Calculated properties

At the PBE0@PBE level, ordered W0.5Mo0.5S2 [P-6m2] (uniaxial [1-100] strain of -1%) shows a calculated electronic band gap of 1.96 eV. Measurements on unstrained W0.5Mo0.5S2 (alloy, P63/mmc) find a band gap of 1.4 eV (photoluminescence at ambient conditions). At the DFT (PBE) level, NbMo [Pm-3m] (on the lattice of WMo) shows a mean density of states in a window of roughly ±0.2 eV centred on EF of 0.551 states/eV per atom and an avg. Fermi velocity vF of 8.870 10⁵ m/s. At the LAK level, the La-Ir compound LaIr5 [P6/mmm] (remark: doubtful: it includes the strain energy of another functional's geometry) shows a formation energy from the elements of -0.34 eV/atom. According to DFT-LDA, Ga2Se2Te [R-3m] (on the lattice of Sb2Se2Te) has a calculated electronic band gap of 0.00 eV. According to DFT (PBE), the Tb-Fe-Al compound TbFe4Al8 [I4/mmm] has a cell volume per atom of 14.6 Å³ per atom. According to DFT (PBE), ordered Hf0.25Ti0.75Si [P2_1/m] (ordered P21/m structure with 30% unlike-atom pairs) has a cell volume per atom of 15.5 Å³ per atom. According to PBE+D3(BJ), ZrPI [P3m1] has a harmonic average of the effective mass of holes over crystal directions of 0.989 m_e, a Hill-averaged shear modulus GH of 24.13 GPa, an E_VRH of 58.03 GPa, a C11 of 94.20 GPa and a C12 of 20.61 GPa. At the DFT (PBEsol) level, WNi2Al [Fm-3m] shows a formation energy from the elements of -0.16 eV/atom. At the PBE+D3 level, Ca5OSe4 [I4/mmm] shows a cell volume per atom of 24.0 Å³ per atom. At the DFT (PBE) level, Y2GeSiO7 [C2/m] (C2/m order with 100% unlike pairs) (remark: doubtful) shows a harmonic average of the effective mass of holes over crystal directions of 2.899 m_e. At the DFT-LDA level, CuGaSeTe [P-3m1] shows a formation energy from the elements of 0.02 eV/atom. According to PBE+SOC, MnP-type platinum silicide has a mean density of states in a window of roughly ±0.4 eV centred on EF of 0.254 states/eV per atom. At the DFT (PBEsol) level, ordered Sn0.5Ge0.5O2 [P2/c] (biaxial ε∥ = +2%, (001) plane) (remark: doubtful) shows a harmonic average of the effective mass of holes over crystal directions of 3.151 m_e. According to PBE0@PBE, Sn2Ge2SeS2Te [Pm] has a calculated minimum vertical band gap of 1.570 eV. According to PET-MAD-S 1.6 (machine-learned potential), ordered Si0.5Ge0.125Sn0.375 [R3m] (biaxial ε∥ = +1.6%, (0001) plane) has an E(ε) − E(0) of 4.694 meV per atom and a ⟨σ∥⟩ (tension positive) of 1.813 GPa. According to DFT (PBE), lead germanide (PbGe7) [P3m1] has a formation energy from the elements of 0.11 eV/atom. At the DFT (PBE) level, a nanosheet of Nb2InScS4Se4 shows a mean density of states in a window of roughly ±0.2 eV centred on EF of 0.183 states/eV per atom. At the DFT (PBE) level, lithium mercury silicide (LiHg2Si2) [P4/mbm] shows a mean density of states in a window of roughly ±0.2 eV centred on EF of 0.400 states/eV per atom. According to SCAN, Sr2NiWO6 (strontium nickel tungstate) [P4/mcc] (remark: not the ground state) has a spin polarization P close to the Fermi level of 34.65 % and a maximum site-projected spin moment of 1.686 μ_B. In experiments on Sr2NiWO6 (tetragonal B-site ordered double perovskite, I4/m), the ordered moment is 1.9 μB (for Ni, 1.5 K, neutron powder diffraction). According to DFT (PBEsol), PtFe [I41/amd] has a net magnetic moment μ of 1.62 Bohr magnetons per atom. Experimentally, PtFe (P4/mmm) has a saturation moment per atom of 1.7 μB (magnetization). According to HSE06@PBE, ordered ZnS0.75Te0.25 [Cm] (P = 6 GPa) has a calculated electronic band gap of 1.94 eV. According to PET-OMat-S (machine-learned potential), iron palladium boride (FePdB2) [Amm2] has a wavenumber of the lowest-lying optical phonon at the Brillouin zone centre (negative if imaginary) of 154.7 cm⁻¹. At the PET-OMAD-S (machine-learned potential) level, magnesium thallium antimonide (Mg4TlSb) [R-3m] shows a Hill-averaged shear modulus GH of 25.57 GPa, an E_VRH of 63.81 GPa, a C11 of 74.98 GPa, a C12 of 25.96 GPa, a C13 of 25.39 GPa and a C33 of 76.37 GPa. According to SevenNet-0 (machine-learned potential), Li2SeO [P-6m2] (remark: doubtful: it relaxed to a cell whose proportions differ from the given one's by over 8%) has a C44 of 6.87 GPa.